Computed values

Crystal  Space group  System  Method  Remark  Volume [Å³/atom]  measured
hcp Hf  P63/mmc  -1% biaxial strain in the (10-10) plane  r²SCAN  -  22.0  unstrained Hf (P63/mmc): volume 22.38 Å³/atom (diffraction)
orthorhombic Al₄As₄InSb  Imm2, #44  +0.5% equibiaxial strain in (001)  AM05  -  25.4  -
CsCl-type RhIn  Pm-3m  -  MACE-MPA-0 (machine-learned potential)  -  17.0  volume 16.32 Å³/atom (diffraction)
Sn3GeSi  R3m  -  SevenNet-l3i5 (machine-learned potential)  -  29.9  -
tetragonal BeGeHgTe₄  I4̄, #82  -  r²SCAN  -  30.6  -
tetragonal Ge₅Sn₃  P4̄m2, #115  +1.5% equibiaxial strain in (110)  HSE06  -  27.8  -
Mg2Zn3STe4  R3m  +1% biaxial strain in the (11-20) plane  MACE-MPA-0+D3(BJ) (machine-learned potential)  -  28.6  -
LaAuGe2  R-3m  -  HSE12s  -  21.9  -
HfInS  P4/nmm  -  r2SCAN+rVV10  -  19.7  -
LuNaSSe  R-3m  -  r2SCAN+D4  -  23.4  -
orthorhombic Cd₂MgSeTe₂  Imm2, #44  -  PET-OMAD-S+D3(BJ) (machine-learned potential)  -  30.4  -
monoclinic Hg₂MgSe₃  Cm, #8  -  PBEsol  -  27.9  -
monoclinic As₂In₅P₂Sb  Cm, #8  -  HISS+SOC  -  27.9  -
Te4AsP3Se2  Cm  -  r2SCAN+D4+SOC  -  26.0  -
GaAl4As5  Imm2  -  GFN1-xTB (tight binding)  -  22.1  -
rhombohedral AcKSe₂  R3̄m, #166  -  r2SCAN+D3(BJ)  -  33.9  -
tetragonal Ge₃Si  P4̄m2, #115  4 GPa  PET-MAD-S 1.6+D3(BJ) (machine-learned potential)  -  20.8  -
orthorhombic C₃GeSi₄  Pmm2, #25  3 GPa  LDA  -  11.9  -
Mn3Ge4S3Se4  R3m  -  r²SCAN  not the ground state  20.3  -
alpha-Ta2C  P-3m1  -  LDA  -  13.4  volume 13.77 Å³/atom (293 K, diffraction)
rutile TaO2  P42/mnm  -  HSE06  -  11.7  TaO2 (I41/a): volume 11.31 Å³/atom (diffraction)
cubic Cd₃Nb  Pm3̄m, #221  -  r²SCAN  -  19.5  volume 18.72 Å³/atom (diffraction)
tetragonal Ge₆PbSi  I4̄, #82  +1% equibiaxial strain in (001)  r2SCAN+SOC  -  24.6  -
SrNbNO2  P4mm  -  SCAN+rVV10  -  13.7  -
hexagonal Ca₂Te₃Zn  P6₃22, #182  -  PBEsol  -  28.9  -
cubic AsLi₃  Pm3̄n, #223  -  MACE-MPA-0 (machine-learned potential)  -  14.7  AsLi3 (P63/mmc): volume 16.27 Å³/atom (diffraction)
trigonal HfSe₂Te₂Ti  P3̄m1, #164  +0.5% [112̄0] uniaxial strain  HSE06+D3(BJ)  -  23.8  -
monoclinic AlN₃Sc₂  C2/m, #12  -  HSE06  -  10.3  -
orthorhombic Al₄BaS₄Se₄Sr  C222, #21  4 GPa  HSE12  -  24.0  -
ZnIn2SnN4  I-42m  -  r²SCAN  -  14.5  -
trigonal PbSeTeZn  P3m1, #156  -  r²SCAN  -  32.8  -
tetragonal CsKLi₄Rb₂Te₄  I4mm, #107  -  r2SCAN+D4  -  32.4  -